CrCl3 (space group C2/m), sheet, 2 layers / rev-vdW-DF2 / calculated band gap: 1.66 eV [expt.: CrCl3 (C2/m): band gap 2.68 eV (film, 1 layer, 4.3 K, scanning tunnelling spectroscopy)]